First-principles data

crystal & symmetry & case & method & remark & computed bandgap [eV] & measured \\
\hline
Ag5Se & P-62m & (10-10) surface, 17.5 Å film & AM05 & - & 0.00 & - \\
DyPd2Pb & Fm-3m & - & HSE06 & - & 0.00 & - \\
InTaO$_{3}$ & C2/m & - & LDA & - & 1.68 & - \\
NbVO$_{5}$ & P-1 & - & evGW0@PBEsol & - & 3.79 & - \\
(010)-oriented CuTiGe surface & Pnma & thickness t = 3.8 Å & HSE06 & - & 0.00 & - \\
Ca3InN3 & Cmcm & (001) surface, 10.0 Å film & r²SCAN+rVV10 & - & 0.58 & - \\
CaNbVO$_{6}$ & Cm & - & HSE06 & doubtful: the cells may differ in a second way, such as a distortion that only some of them made, so their differences needn't come from the stated change & 4.18 & - \\
(100)-oriented Co$_{2}$NiAgAl$_{4}$ surface & Cmmm & thickness t = 15.1 Å & r2SCAN & - & 0.00 & - \\
wolframite-type magnesium molybdate & P2/c & - & WC & - & 2.58 & MgMoO4 (C2/m): optical gap 4.97 eV (the energy at which the edge's Urbach tails converge, from 100 to 500 K, by optical absorption, on a single crystal) \\
VWTi$_{2}$C$_{4}$ & C2/m & - & r2SCAN & - & 0.00 & - \\
(10-10)-oriented V$_{3}$Mo$_{3}$Si$_{2}$ surface & R32 & thickness t = 7.8 Å & HSE06 & - & 0.00 & - \\
ScBN$_{2}$ & P3m1 & - & vdW-DF-cx & - & 2.11 & - \\
ScFe4P2 & P42/mnm & (001) surface, 8.8 Å film & HSE06 & - & 0.00 & - \\
Pb5Se2Te3 & Immm & (100) surface, 8.9 Å film & PBEsol & doubtful: the cells may differ in a second way, such as a distortion that only some of them made, so their differences needn't come from the stated change & 0.73 & - \\
(110)-oriented MgCd$_{2}$Te$_{3}$ surface & Cmc2$_{1}$ & thickness t = 13.5 Å & sX-LDA & - & 2.15 & - \\
TiRh$_{2}$Al & I4/mmm & - & HISS & - & 0.00 & - \\
(001)-oriented perovskite CaNbO$_{3}$ surface & - & thickness t = 8.2 Å & PBEsol & - & 0.00 & - \\
InS & C2/m & - & HSE06+D3(BJ) & - & 1.64 & InS (β, orthorhombic, Pnnm): band gap 2.07 eV (indirect) \\
PtSi & - & (100) film, about 8 Å thick, with Ge for the outermost Si & rev-vdW-DF2 & - & 0.00 & - \\
Cr$_{2}$AsPS$_{8}$ & Cm & - & LDA & - & 0.00 & - \\
(100)-oriented Ba$_{2}$TiSe$_{4}$ surface & I4/mmm & thickness t = 9.8 Å & PBEsol & - & 0.24 & - \\
(010)-oriented Ca$_{3}$Ga$_{2}$Ge$_{2}$ surface & Immm & thickness t = 6.7 Å & HSE06 & - & 0.00 & - \\
(10-10)-oriented cobalt surface & P6/mmm & thickness t = 11.2 Å & HSE06 & - & 0.00 & bulk Co (P63/mmc): band gap 0 eV (a metal, no gap) \\
(110)-oriented Co$_{3}$Ni$_{2}$Si$_{5}$ surface & P4/mmm & thickness t = 3.9 Å & HISS & - & 0.00 & - \\